ordered Hf$_{0.5}$Zr$_{0.5}$Al$_3$(100) surface (I4mm, tetragonal), 8.0 Å thick layer by DFT (PBEsol) -> work function 4.31 eV
TiGeSi(010) surface (Fdd2, orthorhombic), 6.4 Å thick layer by DFT-LDA -> work function 4.19 eV
Au$_2$Ti, (001)-oriented slab, about 13 Å thick, with silver in place of the outermost gold by DFT (PBEsol) -> work function 4.65 eV
Mo$_4$Ta(010) surface (Fmmm, orthorhombic), 6.7 Å thick layer by DFT-LDA -> work function 4.99 eV
Al$_2$Ti$_4$CN(10$\bar{1}$0) surface (P$\bar{3}$m1, trigonal), 7.9 Å thick layer by DFT (PBEsol) -> work function 3.44 eV
body-centered cubic molybdenum(110) surface, 6.7 Å thick layer by DFT (PBE) -> work function 4.74 eV; vs observed: work function = 4.95 eV ((110) face)
hcp palladium(0001) surface (P6$_3$/mmc, hexagonal), 9.1 Å thick layer by DFT-LDA -> work function 5.73 eV; vs observed: Pd (Fm-3m): work function = 4.99 eV (value at 0 K, vacuum thermionic emission)
SnGaTe$_2$(110) surface (P4/mmm, tetragonal), 6.1 Å thick layer by rev-vdW-DF2 -> work function 4.58 eV
HgMg$_2$(100) surface (Pnma, orthorhombic), 6.1 Å thick layer by DFT-LDA -> work function 3.12 eV
Ni$_2$PtFe(110) surface (Pmmm, orthorhombic), 6.4 Å thick layer by r2SCAN meta-GGA -> work function 5.07 eV
MnP-type nickel monosilicide(001) surface, 5.5 Å thick layer by DFT (PBE) -> work function 4.36 eV; vs observed: NiSi (Pnma): work function = 4.84 eV
CuTiO2 (R-3m), (11-20) surface, 8.7 Å film by DFT (PBE) -> work function 3.36 eV
CuCo(11$\bar{2}$0) surface (P$\bar{6}$m2, hexagonal), 7.4 Å thick layer by DFT (PBE) -> work function 3.88 eV
AgP$_2$BiSe$_6$, neutral P vacancy (V$_\text{P}$) (site 1 of 2) in a sheet, supercell of 30 atoms by DFT (PBE) -> work function 5.36 eV
TaW2 (Fmmm), (001) surface, 13.6 Å film by PW91 -> work function 4.48 eV
fluorite-type CoSi2 (Fm-3m), (110) surface, 7.6 Å film by DFT (PBE) -> work function 4.95 eV; vs observed: CoSi2 (Fm-3m): work function = 4.4 eV
ordered Ta$_{0.4}$Nb$_{0.6}$N(010) surface (Amm2, orthorhombic), 22.2 Å thick layer by WC -> work function 4.21 eV
Sn (Fm-3m), (311) surface, 8.6 Å film by DFT (PBEsol) (remark: doubtful: the cells may differ in a second way, such as a distortion that only some of them made, so their differences needn't come from the stated change) -> work function 3.97 eV; vs observed: Sn (β (white tin), I41/amd): work function = 4.3 eV (photoelectric)
AlZnPdSc(110) surface (F$\bar{4}$3m, cubic), 4.5 Å thick layer by DFT (PBEsol) -> work function 3.95 eV
ReSTe (R3m, rhombohedral), atomically thin sheet, thickness of 2 layers by DFT (PBE) (remark: doubtful) -> work function 4.61 eV
Hg3Li (P63/mmc), (0001) surface, 4.8 Å film by r2SCAN meta-GGA -> work function 3.70 eV
Zr$_6$CN$_5$(100) surface (C2/m, monoclinic), 9.8 Å thick layer by optB86b-vdW -> work function 2.93 eV
Zr2N (P42/mnm), (100) surface, 8.1 Å film by DFT (PBE) -> work function 2.50 eV
WC-type niobium(III) nitride(11$\bar{2}$0) surface, 5.9 Å thick layer by DFT (PBEsol) -> work function 4.10 eV; vs observed: NbN (phase not stated): work function = 3.92 eV
Al$_2$CuCo(110) surface (P4/mmm, tetragonal), 8.2 Å thick layer by r2SCAN meta-GGA (remark: doubtful) -> work function 4.72 eV
distrontium copper trioxide(010) surface (Immm, orthorhombic), 3.9 Å thick layer by DFT (PBE) -> work function 3.36 eV
Cu$_2$Ti(001) surface (Cmcm, orthorhombic), 8.7 Å thick layer by r2SCAN meta-GGA -> work function 4.61 eV
GeSb2SeTe3, Br substituting for Se in a sheet, 1 in 4 by DFT (PBEsol) (remark: doubtful) -> work function 4.89 eV
Ti$_2$ZrN$_3$(110) surface (I4/mmm, tetragonal), 6.6 Å thick layer by DFT (PBE) -> work function 2.62 eV
ordered WGe$_{0.5}$Si$_{1.5}$(001) surface (Imma, orthorhombic), 12.0 Å thick layer by DFT (PBE) -> work function 4.46 eV
MnAsO$_3$(11$\bar{2}$0) surface (R3m, rhombohedral), 5.5 Å thick layer by DFT (PBEsol) (remark: doubtful) -> work function 5.99 eV
TiSSe, neutral Se vacancy (V$_\text{Se}$) in a sheet, supercell of 36 atoms by DFT (PBE) (remark: doubtful) -> work function 5.41 eV